## BaN3Os (space group #26)
r2SCAN meta-GGA results
mass per unit volume: 6.525 g cm⁻³
average nearest-neighbor distance: 1.770 Å
a-axis length: 4.171 Å
b-axis length: 7.393 Å
unit-cell edge length c: 6.100 Å
mean distance between the osmium site and the 3 closest atoms: 1.851 Å

## epsilon-Cu3Sn (space group #59), +2.4% strain applied along the [010] axis
WC results
density of states within about 0.2 eV of the Fermi energy: 0.258 states/eV per atom

## wurtzite CSn (space group #186)
HSE06 hybrid DFT results
theoretical minimum direct band gap: 1.796 eV

## Heusler InMnPd2, (001) plane strained biaxially by +2%
DFT (PBEsol) results
cell volume per atom: 16 Å³ per atom

## BaBi4O6Br2 (space group I4/mmm)
r2SCAN+D3(BJ) results
a-axis length: 3.965 Å
unit-cell edge length c: 32.47 Å
mass per unit volume: 7.995 g cm⁻³
average nearest-neighbor distance: 2.427 Å

## SSeTe2Ti2 (space group #160)
rVV10 results
cell volume per atom: 25 Å³ per atom

## CdGeAs2 (space group P-4m2), on the lattice of ZnGeAs2
DFT (PBEsol) results
theoretical band-gap energy: 0.0 eV
experiment: unstrained CdGeAs2 (I-42d): band gap 0.56 eV (295 K, infrared transmission)

## PSnTi2 (space group #194)
PET-MAD-S 1.6 (machine-learned potential) results
bulk modulus K: 108 GPa